First-principles data

We ran PBE on a neutral lattice vacancy in silicon (32-atom cell, from the pure elements) (remark: doubtful: it includes the strain energy of another functional's geometry) and found that its formation energy is 3.55 eV. In experiments on Si (Fd-3m), the vacancy formation energy is 3.6 eV (error 0.5 eV).

We ran HSE06@PBE on Ga3AsP2 (Cmc21) and found that its computed smallest direct gap is 1.906 eV.

When ScAl3C3 (P63/mmc) is calculated with r2SCAN, the computed widest gap near the Fermi level is 0.288 eV and the computed gap between filled and empty levels is 0.288 eV.

When the (100) facet of TiNiSi-type CoMnSi (11.4 Å film) is calculated with PBE, the mean distance to the nearest neighbour is 2.320 Å, the distance between the film's outermost nuclei is 10.73 Å and the shortest distance between two atoms is 2.193 Å.

We ran r2SCAN on the (001) surface of Ba2IrO4 (I4/mmm) (19.6 Å film) and found that its density of states within about 0.2 eV of the Fermi level is 0.498 states/eV per atom.

When ZnCo (P63/mmc, hexagonal) is calculated with WC, the computed band gap is 0.00 eV.

When the (010) facet of Al6Ni3CoRu2 (Cmmm, orthorhombic) (18.7 Å film) is calculated with PBE, the mean distance to the nearest neighbour is 2.486 Å, the distance between the film's outermost nuclei is 16.77 Å and the shortest distance between two atoms is 2.402 Å.

We ran PBE on ZnPd2Ti (P4/mmm, tetragonal) (remark: doubtful: it includes the strain energy of another functional's geometry) and found that its formation energy is -0.56 eV/atom.

When zirconium nitride (P63/mmc, hexagonal) is calculated with PBEsol, the lattice constant a is 3.169 Å, the lattice constant c is 5.649 Å, the density is 7.113 g/cm³, the mean distance to the nearest neighbour is 2.311 Å and the shortest distance between two atoms is 2.311 Å. Experimentally, ZrN (cubic, Fm-3m) has a density of 7.32 g/cm³ (293 K).

We ran r2SCAN on the (100) facet of InNi2Sc2 (P4/mbm, tetragonal) (10.6 Å film) and found that its work function is 3.26 eV.

When K2Sn2O3 (R-3m) is calculated with PBEsol, the highest zone-centre vibration of the computed cell is 685.9 cm⁻¹.

We ran PBEsol+D3(BJ) on a neutral aluminum antisite on the arsenic site (next to 1 Al and 3 B) in BAl3P2As2 (P3m1, trigonal) (32-atom cell) (remark: doubtful: the moment doesn't fit the electron count, so bands are partly filled on this k-mesh) and found that its net spin moment of the cell is 1.556 μB and its largest spin moment on one atom is 0.114 μB.

We ran vdW-DF-cx on monoclinic zirconia (remark: doubtful: it includes the strain energy of another functional's geometry) and found that its formation energy is -3.70 eV/atom. Experiment gives it a formation enthalpy of -1100.6 kJ/mol, or -3.8023 eV/atom (monoclinic, 298 K).

When a neutral antimony vacancy in GaMg6Sb (Pmm2, orthorhombic) (32-atom cell, from the pure elements) is calculated with PBEsol, the formation energy is 1.30 eV.

When the (100) facet of chromium tantalate (Pmn21, orthorhombic) (7.6 Å film) is calculated with PBEsol, the electron affinity is 5.15 eV.

When NbTaLiNaS6 (R3, rhombohedral) is calculated with PET-OMat-S (machine-learned potential), the shear modulus (Hill average) is 15.17 GPa, the Young's modulus (Hill average) is 39.93 GPa, the elastic constant C11 is 77.63 GPa, the elastic constant C12 is 33.01 GPa, the elastic constant C13 is 20.23 GPa and the elastic constant C33 is 43.03 GPa.

When the (100) facet of Al2InP2As (Imm2, orthorhombic) (8.0 Å film) is calculated with r2SCAN+D3(BJ), the computed band gap is 1.61 eV.

When TiGe2O6 (C2, monoclinic) is calculated with rigid-ion Morse (force field), the volume is 17.6 Å³/atom.

When lithium tetraselenophosphate (I-42m, tetragonal) is calculated with PBE, the mean electron effective mass is 1.06 m_e.

When the (110) facet of B2 iron rhodium (Pm-3m, cubic) (12.6 Å film) is calculated with SevenNet-0 (machine-learned potential), the surface energy is 1.42 J/m2.

When VTaP2O10 (Cm, monoclinic) is calculated with PBEsol, the formation energy is -2.41 eV/atom.

We ran PET-OMat-S (machine-learned potential) on a neutral silicon vacancy (site 6 of 6) in SnSi11 (P-4m2, tetragonal) (24-atom cell, Sn-rich) and found that its formation energy is 3.39 eV.

We ran r2SCAN on an arsenic atom occupying a germanium lattice site (site 3 of 3) in Ge3Si5 (Pm, monoclinic) (8.33% As) and found that its computed widest gap near the Fermi level is 0.518 eV and its computed gap between filled and empty levels is 0.000 eV.

We ran PET-OMat-S (machine-learned potential) on CoAl (P4/mmm, tetragonal) and found that its shear modulus (Hill average) is 101.7 GPa, its Young's modulus (Hill average) is 255.8 GPa, its Poisson's ratio (Hill average) is 0.258, its longitudinal speed of sound in a polycrystal is 7.116 km/s, its transverse speed of sound in a polycrystal is 4.064 km/s and its elastic Debye temperature is 594.1 K. In the lab, CoAl (Pm-3m) shows a Debye temperature of 630 K (calorimetric, adiabatic low-temperature calorimetry). In the lab, CoAl (B2, Pm-3m) shows a Young's modulus of 300 GPa (250 K).

We ran LDA on the (100) facet of GeSiO4 (Pmn21, orthorhombic) (7.0 Å film) and found that its ionization energy is 7.20 eV.

We ran rev-vdW-DF2 on Sb2Se2Te (R3m, rhombohedral) and found that its computed widest gap near the Fermi level is 0.315 eV and its computed gap between filled and empty levels is 0.315 eV.

When the (110) facet of ReMoS2Te2 (Imm2, orthorhombic) (10.0 Å film) is calculated with PBE, the electron affinity is 4.51 eV.

When the (001) facet of CrLi2O3 (C2/c, monoclinic) (9.3 Å film) is calculated with PBE+U (remark: doubtful: it includes the strain energy of another functional's geometry), the surface energy is 1.39 J/m2.

We ran r2SCAN on the (0001) facet of ilmenite-type zinc metatitanate (4.6 Å film) and found that its computed band gap is 3.22 eV. When bulk ZnTiO3 (R-3) is measured, the band gap is 3.1 eV.

When a zirconium atom occupying an yttrium lattice site in Co4ScYB4 (P4/mmm, tetragonal) (1 in 4) is calculated with r2SCAN+SOC (remark: doubtful: it includes the strain energy of another functional's geometry), the substitution energy is 0.21 eV.

When Ga2NP (R3m, rhombohedral) is calculated with LDA (remark: doubtful: it includes the strain energy of another functional's geometry), the formation energy is -0.32 eV/atom.

When the (110) facet of tantalum pentoxide (Cmmm, orthorhombic) (3.7 Å film) is calculated with PBE, the ionization energy is 6.82 eV.